First-principles data

formula, symmetry, system, method, volume [Å³ per atom], experimental value
GaSbO₄, "P4̄2₁m, #113", -, r2SCAN, 10.8, -
Au₆Sc₅LuSb₈, "I4̄, #82", -, r2SCAN+rVV10, 22.2, -
Mn₂Ni₃Mg₆O₁₂, "C2, #5", -, r2SCAN+U, 9.7, -
WMg₃O₆, "R3, #146", -, r2SCAN+U, 10.5, -
FeSrBa₄Sb₂O₁₂, "I4/mmm, #139", -, r2SCAN+U, 14.6, -
Bi₂SnZnCs₄Te₂, "Pccm, #49", -, HSE06, 47.3, -
LaSeS, "P2₁/c, #14", -, r2SCAN, 24.6, -
PtCa₄O₆, "R3̄c, #167", -, r2SCAN, 12.8, "volume = 12.87 Å³/atom (296 K, diffraction)"
scheelite-type MoCaO₄, -, -, HSE06, 13.1, volume = 12.98 Å³/atom (diffraction)
Li5Ag3Mg4Ge4Te16, P-4, -, r2SCAN, 31.8, -
Li2Ca2Sc3Ni4Zn3Sb7, I-4m2, -, HSE06, 20.4, -
Ga₁₂Mg₁₇, "I4̄3m, #217", -, r2SCAN, 19.3, -
VMg₄O₅, "I4/m, #87", -, r2SCAN+U, 9.5, -
Zr₃HfMg₂N₆, "P6₃/mmc, #194", -, r2SCAN, 11.6, -
Rb2PtSe2, Immm, -, r2SCAN+rVV10, 28.8, -
Re₃AlO₁₂, "R3, #146", -, r2SCANh, 17.5, -
GeSiS₄, "I4̄, #82", -, r2SCAN+rVV10, 22.5, -
Zn₄Si, "R3̄m, #166", non-spin-polarized, r2SCAN, 14.6, -
V₄KO₈, "I4/m, #87", -, HSE06, 11.2, volume = 11.13 Å³/atom (diffraction)
ReNiB, Pnma, -, r2SCAN, 9.9, -
Cr₁₂Ni₈Tl₃Cs₅O₄₈, "P1, #1", -, r2SCAN+U, 14.7, -
MgLi₃GeP₃, "Cm, #8", -, r2SCAN, 18.4, -
Zn₃Pt₃TiHf₂, "P6₃/mmc, #194", -, r2SCAN, 16.0, -
Pt₃Ni₃Co₂Fe, "C2, #5", -, r2SCAN, 12.5, -
Ta₂Dy₂Pb₃CaO₁₂, "Pc, #7", -, r2SCAN, 14.3, -
ZrSr₂GeO₆, "Fm3̄m, #225", -, PBE0, 12.4, -
SiTe, Cmc21, -, r2SCAN+D4, 29.0, -
NbYB₄, "P6/mmm, #191", -, r2SCAN, 10.5, -
In₂ZnCdLi₂As₂P₂, "Fmm2, #42", -, r2SCAN, 21.6, -
Ga3AlSb4, P-43m, -, r2SCAN+rVV10, 28.6, -
Ti₂Al₂GeO₉, "C2/c, #15", -, HSEsol, 9.3, -
ZrNa₂S₃, "C2/m, #12", -, B3LYP, 21.8, -